Calculated properties

Calculations on Co5Cu3 [#187] (under biaxial strain of -1.2% in the (0001) plane) with DFT-PBE yield an average volume per atom of 11.2 A^3/atom.
With rev-vdW-DF2, we obtain for Ga3AlAs4 [I-42m] (+1% uniaxial strain along [100]) a conduction-band effective mass of 0.04 m_0.
With SevenNet-l3i5 (machine-learned potential), we obtain for tetragonal BaTiO3 [#99] (uniaxial strain ε = +2% along [100]) (remark: without LO-TO splitting) a maximum zone-center phonon frequency (no LO-TO splitting) of 549 1/cm. When unstrained BaTiO3 (P4mm) is measured, the highest zone-centre phonon is 519 cm⁻¹ (polycrystal, Raman).
Calculations on ordered Hf0.25Zr0.75S2 [#1] with DFT-PBE yield a conduction-band effective mass of 0.67 m_0.
With DFT (LDA), we obtain for Sb4Ga3AlN8 [#156] (remark: doubtful: it includes the strain energy of another functional's geometry) a formation energy per atom of -0.14 eV per atom.
Calculations on NaBiTi2O6 [#12] (under biaxial strain of -2% in the (100) plane) with DFT-r2SCAN yield a lattice constant a of 10.95 Å, a lattice parameter b of 5.315 Å, a unit cell dimension c of 5.512 Å, a ρ_calc of 4.712 g cm⁻³, an average distance from each atom to its closest neighbor of 1.930 Å and a min. Bi–1NN distance of 2.293 Å. When unstrained Na0.5Bi0.5TiO3 (alloy, rhombohedral perovskite, R3c) is measured, the density is 6.01 g/cm³ (ceramic, X-ray density, powder XRD Rietveld).
Calculations on Zn2GeSiN4 [#4] (under biaxial strain of -3% in the (001) plane) with MACE-MPA-0 (machine-learned potential) yield an average volume per atom of 10.8 A^3/atom.
Calculations on Li2La2GaSi2 [Cmc21] with PET-OMat-S (machine-learned potential) yield a formation energy per atom of -0.58 eV per atom.
With DFT-PBE, we obtain for Fe2Co3Ni2 [#107] (uniaxial strain ε = +3.6% along [110]) a lattice constant a of 2.496 Å, a unit cell dimension c of 25.27 Å, a ρ_calc of 8.578 g cm⁻³, an average distance from each atom to its closest neighbor of 2.455 Å, a min. Co–1NN distance of 2.422 Å and a longest Co–neighbour distance in the first coordination sphere of 2.607 Å.
With PBE+D3(BJ), we obtain for InGa3Se3S [#156] (+1.5% shear deformation between [11-20] and [0001]) a conduction-band effective mass of 0.12 m_0.
Calculations on Pb4Te3Se [Pm-3m] (+2% uniaxial strain along [110]) with rSCAN (remark: doubtful: so small a gap may close between the k-points) yield a calculated bandgap energy of 0.09 eV.
With DFT-PBEsol, we obtain for BaSrTi2O6 [Imm2] a conduction-band effective mass of 0.73 m_0.
With DFT-PBE, we obtain for ordered WS1.5Se0.5 [#8] (at p = 4 GPa) (remark: doubtful) a conduction-band effective mass of 0.45 m_0.
With DFT-PBE, we obtain for Ni2B [#140] (under biaxial strain of +1% in the (100) plane) (remark: doubtful) a strain component in the direction normal to (100) of -0.906 %.
Calculations on Janus SnSSe (under biaxial strain of -0.5% in the (0001) plane) with PBE+D3(BJ) yield a strain component in the direction normal to (0001) of 0.473 %.
With DFT (LDA), we obtain for InB7P8 [#25] an average DOS within approximately ±0.4 eV of the Fermi level of 0.080 states/eV per atom.